MoMgO₃ (Cmcm, No. 63) by PBEsol → mass per unit volume 5.727 g/cm3, mean nearest-neighbour distance 2.038 Å, a 2.730 Å, lattice parameter b 9.793 Å, lattice constant c 7.299 Å, mean distance d_avg of the 8 nearest atoms from the Mg site 2.244 Å
Fe4N (Pm-3m) by PET-OMat-S (machine-learned potential) → average volume per atom 10.8 Å³/atom [lab value: Fe4N (P-43m): volume 10.89 Å³/atom (diffraction)]
Zr₂ScKO₆ (Amm2, No. 38) by LAK → directionally averaged hole effective mass (harmonic mean) 1.857 mₑ
TaSiGeC (R3m, No. 160) by WC → density of states at the Fermi level 0.440 states/eV per atom, average Fermi velocity 5.660 10⁵ m/s
Pb3SnTi2O9 (Pmm2) by PBE → conduction-band effective mass 0.79 mₑ
TaLi₂AsO₆ (P4/m, No. 83), cell parameters taken from Li₂TaNbO₆ by BLYP+U → calculated band gap 0.00 eV
In₄P₂AsSb (Pmm2, No. 25), +2.25% uniaxial deformation along [010], cell otherwise fixed by PBE+D4 → elastic strain energy 3.908 meV per atom, uniaxial normal stress (compression negative) 1.959 GPa
PbSi₄C₅ (R3m, No. 160) by GFN1-xTB (tight binding) → min. optical phonon freq. at Γ (imag. as negative) 78.60 1/cm
Zn8S5Se3 (P3m1) by HSE06@PBE → calculated band gap 2.50 eV
GeSiCSn (Pmm2), at 4.5 GPa by PBEsol → DOS within ~0.2 eV of EF 0.249 states/eV per atom, average Fermi velocity 8.652 10⁵ m/s
gold by r2SCAN → DOS within ~0.2 eV of EF 0.269 states/eV per atom, average Fermi velocity 14.19 10⁵ m/s
Mn₂AsPS₆, two-dimensional crystal by LDA (remark: doubtful) → ionisation energy 5.13 eV
CuLiH₂ (P4/mmm, No. 123) by PBEsol+D3(BJ) → average volume per atom 6.7 Å³/atom
10H-SiC (P3m1), at 10 GPa by PBE0@PBE → calculated min. direct gap 4.828 eV [lab value: SiC (3C, F-43m) at ambient pressure: smallest direct gap 6.0 eV (298 K)]
In2GaAlN4 (Cm) by GW (G0W0@PBE) → calculated min. direct gap 1.433 eV
Sn₂NiCu₅ (Amm2, No. 38), at p = 10 GPa by PBEsol → calculated band gap 0.00 eV